{"compound": "PdS2 (palladium sulfide)", "system": "sheet", "method": "r2SCAN", "conduction band minimum below the vacuum level [eV]": 4.35}
{"compound": "MgGeO3", "space_group": "C2/m", "method": "PBEsol", "Voigt–Reuss–Hill shear modulus [GPa]": 39.79, "Young's modulus (Voigt–Reuss–Hill average) [GPa]": 109.4}
{"compound": "Mg2ZnO3 (magnesium zinc oxide)", "space_group": "P-3m1", "method": "LDA", "unit-cell edge length a [Å]": 2.960, "c lattice constant [Å]": 14.48}
{"compound": "trigonal Te", "space_group": "P3121", "system": "(0001) surface, 6.0 Å film", "method": "HSEsol", "calculated E_gap [eV]": 0.73, "experimental value": "bulk Te (P3121): band gap 0.34 eV (298 K)"}
{"compound": "Sc2TaNbO8", "space_group": "P2", "method": "PBE", "remark": "doubtful: it includes the strain energy of another functional's geometry", "enthalpy of mixing ΔH_mix from the P2/c end members ScNbO4 and ScTaO4 [meV per atom]": -0.044}
{"compound": "tetragonal BaTiO3", "space_group": "P4mm", "method": "SevenNet-l3i5 (machine-learned potential)", "cell volume per atom [Å^3/atom]": 13.5, "experimental value": "volume 12.85 Å³/atom (diffraction)"}
{"compound": "TiSn2S3Se3", "space_group": "P3m1", "system": "substitutional gallium on the tin site (Ga_{Sn}) (site 2 of 2), 1 out of 8", "method": "LDA", "remark": "doubtful", "cell spin magnetic moment [μB]": 0.373, "maximum site-projected spin moment [μB]": 0.081}
{"compound": "zinc-blende BN", "system": "substitutional oxygen on the nitrogen site (O_{N}), 1 out of 27", "method": "MACE-MPA-0 (machine-learned potential)", "substitution energy E_sub [eV]": -0.54}